Simulation summary

- C2CoLa [Amm2]: PET-OMat-S (machine-learned potential) volume 13.7 Å^3/atom
- H6LiNa2Rh [P-3m1], +0.8% (0001) biaxial strain: PET-MAD-S 1.6 (machine-learned potential) volume 11.7 Å^3/atom
- HfMo3 [P4/mmm]: DFT-PBEsol volume 16.3 Å^3/atom
- Ag2HgPbS2Te2 [Fmm2]: r2SCAN+SOC volume 29.8 Å^3/atom
- Fr2ScInI6 [Fm-3m]: PET-MAD-S 1.6 (machine-learned potential) volume 47.3 Å^3/atom
- CaLaSi2 [Amm2]: TM volume 24.0 Å^3/atom
- MgN2Zr [R-3m]: r2SCAN+rVV10 volume 11.4 Å^3/atom
- Ni8Sn [I4/mmm], -3% biaxial strain in the (001) plane: DFT-r2SCAN volume 11.1 Å^3/atom
- BiO2Y2 [I4/mmm], uniaxially strained by +4.5% along [100]: r2SCAN+SOC volume 20.4 Å^3/atom
- ordered PbSe0.75S1.25 [Cm]: PET-OMat-S (machine-learned potential) volume 28.3 Å^3/atom
- CrMgO4 [P2_1/c]: GAM volume 24.4 Å^3/atom [observed: CrMgO4 (Cmcm): volume = 11.78 Å³/atom (diffraction)]
- VW2 [P-3m1]: DFT-PBEsol volume 14.8 Å^3/atom
- Au2BiCa2Sb [P-4m2]: WC volume 25.9 Å^3/atom
- Ag2NiW [Pmmm]: DFT-PBEsol volume 14.7 Å^3/atom
- AuO4Sb [I-4]: DFT-HSE06 volume 15.6 Å^3/atom
- S4Se2Zr3 [C2/m]: rVV10 volume 24.2 Å^3/atom
- Pt5W [P-62m]: DFT-r2SCAN volume 15.3 Å^3/atom
- MgSrNF [R3m]: MS0 volume 18.3 Å^3/atom
- RaSr2Se3 [P-3m1], +1% biaxial strain in the (11-20) plane: DFT-r2SCAN volume 34.2 Å^3/atom
- Al4IrPt [C2/m]: r2SCAN+SOC volume 14.3 Å^3/atom
- Na2P2Th [P-3m1], uniaxially strained by +4.5% along [0001]: DFT-PBEsol volume 24.7 Å^3/atom
- Ca2Rh3Ni [R-3m]: r2SCAN+rVV10 volume 16.7 Å^3/atom
- chalcopyrite BeSiN2 [I-42d], +2% biaxial strain in the (110) plane: mBEEF volume 8.5 Å^3/atom [observed: unstrained BeSiN2 (Pna21): volume = 8.36 Å³/atom (diffraction)]
- Ba3In2O6 [I4/mmm], +2% (110) biaxial strain: MACE-MPA-0 (machine-learned potential) volume 18.6 Å^3/atom [observed: unstrained Ba3In2O6 (I4/mmm): volume = 17.29 Å³/atom (diffraction)]
- Pb3S5SeSn3 [Cm], +0.75% (100) biaxial strain: DFT-HSE06 volume 27.8 Å^3/atom
- Ca3Cu2Mg [P4/mmm], +1% (100) biaxial strain: DFT (LDA) volume 23.3 Å^3/atom
- ordered Ba0.5Sr0.5ZnSi0.5Sn0.5 [P3m1]: vdW-DF2 volume 30.4 Å^3/atom
- ordered Sn0.25Si0.25Ge0.5 [R3m], +1.5% (0001) biaxial strain: rev-vdW-DF2 volume 26.3 Å^3/atom
- stishovite (SiO2) [P42/mnm]: DFT-r2SCAN volume 7.8 Å^3/atom [observed: volume = 7.77 Å³/atom (diffraction)]
- Ag2MgSnTe4 [I-4]: DFT-r2SCAN volume 33.6 Å^3/atom
- AlAs3BIn [P3m1]: DFT-r2SCAN volume 21.6 Å^3/atom
- PdPt3 [I4/mmm], -1.5% (001) biaxial strain: AM05 volume 14.6 Å^3/atom